Task: estimate the HSE06 result for HgF (space group I4/mmm).
Answer: calculated minimum direct band gap 3.473 eV

Q: What does AM05 give for alpha-cristobalite SiO2 (space group P4_32_12) (remark: doubtful: it includes the strain energy of another functional's geometry)?
A: The formation enthalpy is -2.63 eV/atom.
When it is measured, the formation enthalpy is -907.8 kJ/mol (alpha cristobalite, 298 K).

Task: estimate the HSE06@PBE result for ordered Hf0.5Zr0.5O2 (space group P-4m2) (at 12 GPa).
Answer: calculated minimum direct band gap 6.455 eV

Task: estimate the PET-MAD-S 1.6 (machine-learned potential) result for Na2NiO2 (space group Immm) (+2% uniaxial strain along [100]).
Answer: frequency of the lowest Γ-point optical mode (negative values denote imaginary frequencies) 147.1 cm-1

Task: estimate the PBEsol result for Bi4SbO4I (space group C2/m).
Answer: average nearest-neighbor distance at the 4-coordinate Sb site 3.259 angstrom

Q: What does SevenNet-l3i5 (machine-learned potential) give for CsLaTi2Te6 (space group P-6m2)?
A: The frequency of the lowest Γ-point optical mode (negative values denote imaginary frequencies) is -55.70 cm-1.

Task: estimate the PBEsol result for Mn2NiCu (space group R3m) (+3.6% shear strain between [0001] and [11-20]).
Answer: N(E) within ~0.2 eV of EF 1.230 states/eV per atom, average electron speed at the Fermi level 2.433 10⁵ m/s, strain energy 3.518 meV/atom and shear stress 2.946 GPa

Task: estimate the LDA result for MnWCoNi (space group Fmmm).
Answer: cell length a 4.941 angstrom, unit cell dimension b 7.338 angstrom, lattice constant c 9.895 angstrom, crystal density 13.20 g/cm³, average nearest-neighbour interatomic distance 2.412 angstrom and d_min(W–first shell) 2.439 angstrom

Q: What does PET-OMat-S (machine-learned potential) give for CaPb2 (space group P6_3/mmc)?
A: The V/N is 32.8 A^3/atom.

Task: estimate the AM05 result for MgIn (space group P4/mmm) (-1% biaxial strain in the (110) plane).
Answer: frequency of the lowest Γ-point optical mode (negative values denote imaginary frequencies) 146.8 cm-1

Task: estimate the PBE result for ordered TiSi0.5Ge0.5 (space group Pmmm) (at 5 GPa).
Answer: calculated band-gap energy 0.00 eV

Task: estimate the PBE result for beta-TaNO (-1.2% uniaxial strain along [001]).
Answer: calculated minimum direct band gap 2.138 eV
When unstrained TaNO (P21/c) is measured, the smallest direct gap is 2.67 eV (powder, optical).

Task: estimate the WC result for Rh2VSn (space group Fm-3m).
Answer: N(E) within ~0.2 eV of EF 1.518 states/eV per atom, average electron speed at the Fermi level 1.746 10⁵ m/s, spin polarization around the Fermi energy 52.05 % and highest spin magnetic moment among all atomic sites 1.564 μB

Q: What does PBEsol give for SnZrS2 (space group R-3m) (at 2 GPa)?
A: The calculated band-gap energy is 0.00 eV.

Q: What does PBE give for B-Nb2O5 (space group C2/c) (-1.6% uniaxial strain along [010])?
A: The calculated band-gap energy is 2.52 eV.
As measured, unstrained Nb2O5 (U3O8 type) has a band gap of 3.3 eV.

Q: What does r²SCAN+rVV10 give for LaLuO3 (space group C2/m) (-1% uniaxial strain along [100])?
A: The calculated minimum direct band gap is 4.427 eV.
Experimentally, LaLuO3 (Pnma) has an optical gap of 5.6 eV (at an unstated temperature, on a single crystal).

Task: estimate the SCAN result for SnGe3Te4 (space group Cm) (+1.2% biaxial strain in the (001) plane).
Answer: V/N 28.4 A^3/atom

Q: What does PBE give for RuMn (space group Pm-3m)?
A: The N(E) within ~0.2 eV of EF is 0.622 states/eV per atom, the average electron speed at the Fermi level is 5.044 10⁵ m/s, the spin polarization around the Fermi energy is 66.68 %, the Hill-averaged shear modulus GH is 106.3 GPa, the Young's modulus (Voigt–Reuss–Hill average) is 273.0 GPa and the C11 is 293.7 GPa.

Q: What does PBEsol give for Bi2OSeCl2 (space group P-4m2)?
A: The crystal density is 7.180 g/cm³, the average nearest-neighbour interatomic distance is 2.828 angstrom, the cell length a is 4.271 angstrom, the lattice constant c is 7.402 angstrom and the average nearest-neighbor distance at the 4-coordinate Se site is 2.635 angstrom.

Task: estimate the optB88-vdW result for Sr2TiSnO6 (space group I4/m) (-2.4% biaxial strain in the (001) plane) (remark: doubtful).
Answer: hole effective mass (harmonic mean over directions) 2.352 m_0

Q: What does PBEsol give for Ta3W2C5 (space group R-3m) (+3% biaxial strain in the (0001) plane, other dimensions held) (remark: doubtful)?
A: The N(E) within ~0.2 eV of EF is 0.377 states/eV per atom.

Q: What does LDA give for zinc-blende AlP (space group F-43m)?
A: The calculated band-gap energy is 1.43 eV.
Measurements on it find a band gap of 2.5 eV (sphalerite, 298 K).

Task: estimate the PBEsol result for Rb2PbO3 (space group Cmcm).
Answer: crystal density 5.854 g/cm³, average nearest-neighbour interatomic distance 2.314 angstrom, cell length a 10.77 angstrom, unit cell dimension b 7.470 angstrom, lattice constant c 6.010 angstrom and average nearest-neighbor distance at the 5-coordinate Rb site 2.926 angstrom
Experiment gives Rb2PbO3 (Pnma) a density of 5.69 g/cm³ (directly measured, not X-ray density).

Q: What does MS2 give for a two-dimensional crystal of MoReS4 (+3% biaxial strain in its plane)?
A: The work function φ is 4.45 eV.